{"compound": "orthorhombic VZrHf2N4", "space_group": "Cmmm, #65", "method": "DFT-PBEsol", "theoretical band gap [eV]": 0.0}
{"compound": "kieserite-type MgH2SeO5", "space_group": "C2/c", "method": "MACE-MPA-0 (machine-learned potential)", "volume [Å³ per atom]": 11}
{"compound": "rhombohedral HgMgSeTe", "space_group": "R3m, #160", "system": "substitutional thallium impurity at the mercury site, doped with 14.3% thallium", "method": "PW91", "remark": "doubtful: the moment doesn't fit the electron count, so bands are partly filled on this k-mesh", "theoretical widest gap near the Fermi level [eV]": 0.305, "theoretical gap between filled and empty levels [eV]": 0.000}
{"compound": "TiMoTe4", "space_group": "Pmn21", "system": "sheet, 2 layers", "method": "r2SCAN+rVV10", "theoretical band gap [eV]": 0.0}
{"compound": "orthorhombic ordered Cd0.4Zn0.6O", "space_group": "Imm2, #44", "method": "MACE-MPA-0 (machine-learned potential)", "volume [Å³ per atom]": 14}
{"compound": "hcp Ag(10-10) slab", "system": "film thickness 12.4 Å", "observed": "Ag (Fm-3m): mean surface energy = 1.14 J/m² (crystal-vapor)", "method": "revPBE", "surface energy [J/m²]": 0.8}
{"compound": "tetragonal WGeSi", "space_group": "I4mm, #107", "system": "substitutional molybdenum impurity at the tungsten site, 1 in every 9 substituted", "method": "DFT-PBEsol", "lattice constant a [Å]": 3.256, "lattice constant c [Å]": 8.011, "mean distance from the doped site to its 10 nearest neighbours [Å]": 2.657, "change in volume per atom [%]": -0.069}
{"compound": "hexagonal Hf2N2S(11-20) slab", "space_group": "P63/mmc, #194", "system": "film thickness 7.2 Å", "method": "PET-OMAD-S (machine-learned potential)", "surface energy [J/m²]": 1.7}
{"compound": "tetragonal ordered Mg0.5Zn0.5O", "space_group": "P-4m2, #115", "system": "substitutional gold impurity at the magnesium site, 1-in-8 doping, with +2% equibiaxial strain parallel to (001)", "method": "SevenNet-0+D3(BJ) (machine-learned potential)", "substitution energy [eV]": 6.4}
{"compound": "cubic AlYLuMg", "space_group": "F-43m, #216", "method": "DFT-PBEsol", "bulk modulus [GPa]": 60}
{"compound": "monoclinic ordered Ga0.25Al0.75As", "space_group": "Cc, #9", "observed": "Ga0.25Al0.75As (alloy, F-43m): band gap = 2.0 eV (300 K, indirect, Schottky barrier photoresponse)", "method": "hybrid DFT (HSE06)", "theoretical band gap [eV]": 2.1}
{"compound": "Ti2WAl9", "space_group": "P4/mmm", "system": "Zr substituting for Ti, 1 in 4", "method": "PET-OMAD-S (machine-learned potential)", "substitution energy [eV]": -0.3}
{"compound": "monoclinic MoW2GeSi5(010) slab", "space_group": "Cm, #8", "system": "film thickness 9.2 Å", "method": "DFT-PBE", "surface energy [J/m²]": 2.1}
{"compound": "trigonal InScSe3", "space_group": "P3m1, #156", "system": "two-dimensional structure, layer count 1", "method": "PBE+D3(BJ)", "remark": "doubtful", "ionization potential [eV]": 4.7}
{"compound": "rhombohedral ordered Sc0.5Al0.5N", "space_group": "R-3m, #166", "method": "MACE-MPA-0 (machine-learned potential)", "volume [Å³ per atom]": 10}
{"compound": "orthorhombic NiCoGeSi", "space_group": "Pmm2, #25", "method": "SevenNet-0 (machine-learned potential)", "remark": "doubtful: it relaxed to a cell whose proportions differ from the given one's by over 8%", "shear modulus (Hill average) [GPa]": 47.62, "Young's modulus (Hill average) [GPa]": 131.8, "Poisson's ratio (Hill average)": 0.384, "longitudinal speed of sound in a polycrystal [km/s]": 5.835, "transverse speed of sound in a polycrystal [km/s]": 2.535, "elastic Debye temperature [K]": 370.0}
{"compound": "monoclinic Ni7PdGe4Si4", "space_group": "Pm, #6", "method": "AM05", "density of states within about 0.4 eV of the Fermi level [states/eV per atom]": 0.315}
{"compound": "MnP-type NiSi", "space_group": "Pnma, #62", "observed": "volume = 12.09 Å³/atom (diffraction)", "method": "SevenNet-0 (machine-learned potential)", "volume [Å³ per atom]": 12}
{"compound": "orthorhombic Sn8AuPd(100) slab", "space_group": "C222, #21", "system": "film thickness 6.6 Å", "method": "DFT-PBE", "remark": "doubtful", "density of states within about 0.2 eV of the Fermi level [states/eV per atom]": 0.357}
{"compound": "trigonal SnSSe", "space_group": "P3m1, #156", "system": "substitutional nitrogen impurity at the sulfur site (site 2 of 3), 1 in every 12 substituted", "method": "PBE+D3(BJ)", "lattice constant a [Å]": 3.745, "lattice constant c [Å]": 17.66, "mean distance from the doped site to its 3 nearest neighbours [Å]": 2.240, "change in volume per atom [%]": -1.699}
{"compound": "cubic Cr4CdMgSe8", "space_group": "F-43m, #216", "method": "MACE-MPA-0 (machine-learned potential)", "shear modulus (Hill average) [GPa]": 21.36, "Young's modulus (Hill average) [GPa]": 57.73, "highest zone-centre vibration of the computed cell [cm⁻¹]": 279.4, "energy of mixing from CdCr2Se4 and MgCr2Se4 in the Fd-3m structure [meV/atom]": -0.746, "Poisson's ratio (Hill average)": 0.351, "longitudinal speed of sound in a polycrystal [km/s]": 4.274}
{"compound": "orthorhombic BiIn7Ag4", "space_group": "Amm2, #38", "system": "substitutional cadmium impurity at the indium site (site 2 of 5), doped with 14.3% cadmium", "method": "DFT-PBE", "remark": "doubtful", "density of states within about 0.4 eV of the Fermi level [states/eV per atom]": 0.373}
{"compound": "KIn3", "space_group": "Fm-3m", "method": "DFT-PBEsol", "energy of formation [eV per atom]": 0.0}
{"compound": "CdI2-type HfSe2", "system": "two-dimensional structure, 4 ML", "observed": "bulk HfSe2 (P-3m1): band gap = 1.13 eV", "method": "hybrid DFT (HSE06)", "theoretical band gap [eV]": 1.0}
{"compound": "trigonal ordered Sn0.25Si0.75(11-20) slab", "space_group": "P3m1, #156", "system": "8.0-Å-thick slab passivated with hydrogen", "method": "LAK", "electron affinity [eV]": 3.0}
{"compound": "hexagonal ordered Hf0.5Zr0.5N", "space_group": "P-6m2, #187", "method": "DFT-PBEsol", "energy of formation [eV per atom]": -1.9}
{"compound": "tetragonal Al4Sr", "space_group": "I4/mmm, #139", "system": "neutral strontium vacancy, 25-atom host supercell", "method": "LAK", "density of states within about 0.4 eV of the Fermi level [states/eV per atom]": 0.242}
{"compound": "Mg2SnP2", "space_group": "P-4m2", "method": "MACE-MPA-0 (machine-learned potential)", "volume [Å³ per atom]": 21}
{"compound": "2H-GaP(10-10) slab", "system": "film thickness 13.4 Å", "method": "DFT-PBE", "mean distance to the nearest neighbour [Å]": 2.348, "distance between the film's outermost nuclei [Å]": 11.64, "shortest distance between two atoms [Å]": 2.270}
{"compound": "monoclinic Ta2YLaO8", "space_group": "P2, #3", "method": "PBE0@PBE", "theoretical band gap [eV]": 6.6}
{"compound": "CdHg3Te4", "space_group": "P-43m", "method": "DFT-PBE", "volume [Å³ per atom]": 37}
{"compound": "GeSiO4", "space_group": "P-421m", "system": "Sb substituting for Ge, 1 in 4", "method": "DFT (LDA)", "remark": "doubtful", "substitution energy [eV]": 3.6}